Crystal & Symmetry & Case & measured & Theory & Remark & Result \\
\hline
MoWSe2Te2 & P-6m2 & neutral vacancy on the Se sublattice (V_{Se}), 24-atom host supercell & - & r²SCANh & - & calculated largest spacing between adjacent energy levels near the Fermi level 0.713 eV; calculated occupied-unoccupied gap 0.713 eV \\
(11-20)-oriented InAgGe2O6 surface & R-3 & 5.2 Å thick film & - & DFT-PBEsol & - & average distance from each atom to its closest neighbor 1.864 Å; distance between the top and bottom atomic planes of the slab 4.193 Å; shortest interatomic distance d_min 1.726 Å \\
ZrTiCN & P4/mmm & - & - & r²SCAN+rVV10 & doubtful: it includes the strain energy of another functional's geometry & E_f -1.5 eV per atom \\
molybdenum disulfide & - & As incorporated on the S sublattice (As_{S}) in a sheet, substitution level 1/24 & - & DFT (r2SCAN) & doubtful & work function 6.1 eV \\
Cr5VSi2 & P-4m2 & - & - & SevenNet-0 (machine-learned potential) & - & transverse sound velocity v_t of the polycrystalline aggregate 2.925 km/s; Debye temperature from elastic wave velocities 432.8 K \\
Co2Mn & P-3m1 & - & - & DFT-PBEsol & - & average volume per atom 10 Å³ per atom \\
(001)-oriented orthorhombic palladium monosilicide surface & - & 6.2 Å thick film & - & DFT-PBE & - & work function 4.5 eV \\
Zn4TeSe3 & P-43m & S substituting for Te, 1 in 4 & - & SevenNet-l3i5 (machine-learned potential) & - & energy of substitution -0.7 eV \\
LaYO3 & P3m1 & (11-20) surface, 3.8 Å film & - & HSE06@PBE & - & calculated energy gap 4.3 eV \\
InScN2 & - & (11-20)-oriented film, with a thickness of about 7 Å & - & DFT (r2SCAN) & - & ionization potential 4.7 eV \\
Janus PtSSe & P3m1 & sheet, 2 layers & - & PBE+D3(BJ) & doubtful & CBM depth below vacuum 4.3 eV \\
2H-tantalum disulfide & - & 2D slab, 4-layer stack & TaS2 (P63/mmc): work function 5.6 eV & WC & - & work function 6.0 eV \\
(11-20)-oriented Zn2SSe surface & R3m & 7.8 Å thick film & - & DFT (LDA) & - & calculated smallest valence-to-conduction band gap at the same k-point 2.058 eV \\
(111)-oriented Cu3Au-type Pt3V surface & - & 8.9 Å thick film & - & DFT-PBEsol & - & average distance from each atom to its closest neighbor 2.610 Å; distance between the top and bottom atomic planes of the slab 6.703 Å; shortest interatomic distance d_min 2.563 Å \\
Al2YSc3N6 & C2 & - & - & PET-OMat-S+D3(BJ) (machine-learned potential) & - & E_f -1.7 eV per atom \\
(100)-oriented AlGa2Sb3 surface & Imm2 & 4.3 Å thick film & - & optB88-vdW & - & CBM depth below vacuum 3.7 eV \\